Simulation summary

tetragonal Ca2H2In2Yb [I4/mmm, no. 139] by the Hubbard-I limit (on PBEsol, with multiplets scaled to measurement) => f ion's valence in the Hubbard-I limit 2
rhombohedral N2NbYb [R-3m, no. 166] by the Hubbard-I limit (on PBEsol, with multiplets scaled to measurement) => f ion's valence in the Hubbard-I limit 3, energy to bring an electron from the filled bands into the f shell, in the Hubbard-I limit 1.0 eV
rhombohedral B6CeCo6Ni6 [R-3m, no. 166] by the Hubbard-I limit (on PBEsol, with multiplets scaled to measurement) => f ion's valence in the Hubbard-I limit 3, energy to bring an electron from the filled bands into the f shell, in the Hubbard-I limit 4.5 eV
SmN [Fm-3m] by the Hubbard-I limit (on PBEsol, with multiplets scaled to measurement) => f ion's valence in the Hubbard-I limit 3, energy to bring an electron from the filled bands into the f shell, in the Hubbard-I limit 3.3 eV
YbIn2Te3 [I4/mmm] by the Hubbard-I limit (on PBEsol, with multiplets scaled to measurement) => f ion's valence in the Hubbard-I limit 2
tetragonal GdH4Hf [P4/mmm, no. 123] by the Hubbard-I limit (on PBEsol, with multiplets scaled to measurement) => f ion's valence in the Hubbard-I limit 3, energy to bring an electron from the filled bands into the f shell, in the Hubbard-I limit 4.8 eV